With r2SCAN+U+rVV10, we obtain for Li2CoCl4 [Cmmm] a volume of 18.6 A^3/atom.
With r2SCAN+U, we obtain for Ra2PbCoO6 [I4/mmm] a largest atomic magnetic moment of 2.46 μ_B, a magnetisation μ0M of 0.00 T, an absolute value of the spin polarization at EF of 0.0 % and an energy change from FM to the most stable non-FM ordering of -11 meV per magnetic atom.
With DFT-PBE, we obtain for CeCuGe2Ir [P4/nmm] an E_f of -0.63 eV per atom.
Calculations on FTl [P4/nmm] with DFT-PBE yield a volume of 27.8 A^3/atom. Experimentally, FTl (Pma2) has a volume of 21.63 Å³/atom (diffraction).
With DD-RSH-CAM with spin-orbit coupling, we obtain for kesterite-type Ag2GeSe4Zn a calculated bandgap of 1.61 eV.
Calculations on Cl6CrCsNb [Cc] with r2SCAN+U+rVV10 yield a largest atomic magnetic moment of 3.34 μ_B and a magnetisation μ0M of 0.00 T.
With DFT (r2SCAN), we obtain for GdCoSi [P4/nmm] a magnetic moment of 0.00 μ_B/atom.
With DFT-PBE, we obtain for Eu2GdGaS5 [P-1] a magnetic moment of 0.78 μ_B/atom.
With DFT (r2SCAN), we obtain for NbTc2Al [Fm-3m] a density of 8.73 g/cm^3, a formation energy with respect to competing phases of 42 meV per atom, a cohesion energy of 6.05 eV per atom and a total density of states (TDOS) at EF of 0.90 per eV per atom.
With hybrid DFT (HSE06), we obtain for BaO3Re [Pm-3m] a volume of 13.1 A^3/atom.
With DFT (r2SCAN), we obtain for LaPt2Al [P63/mmc] a magnetic moment of 0.00 μ_B/atom.
Calculations on AgCl2Cs [Pa-3] with DFT (r2SCAN) yield a modulus of rigidity of 2 GPa and a Young's modulus E of 5 GPa.
Calculations on PbNiF8 [R-3] with DFT (r2SCAN) yield a calculated bandgap of 1.60 eV.
Calculations on Cl2O2TlY [Pmmn] with DFT (r2SCAN) yield a volume of 20.2 A^3/atom.
Calculations on LiScIr2H6 [Fm-3m] with DFT (r2SCAN) yield an E_f of -0.40 eV per atom.
Calculations on C2N2Se2Sr [C2/c] with hybrid DFT (HSE06) yield a calculated bandgap of 4.43 eV.